First-principles data

spinel CdFe2O4 (Fd-3m)
functional: BEEF-vdW
lattice constant a: 8.836 Å
lab value: a = 8.69 Å (cF56)

pyrochlore Sn2Ta2O7
functional: PBEsol
volume: 13.5 Å³ per atom
lab value: volume 13.08 Å³/atom (diffraction)

PbSiO3 (P2/c)
functional: r2SCAN
formation energy: -2.37 eV per atom
lab value: formation enthalpy -273.83 kcal/mol (alamosite)

LiYF4 (lithium yttrium fluoride) (No. 88)
functional: vdW-DF2
formation energy: -4.10 eV per atom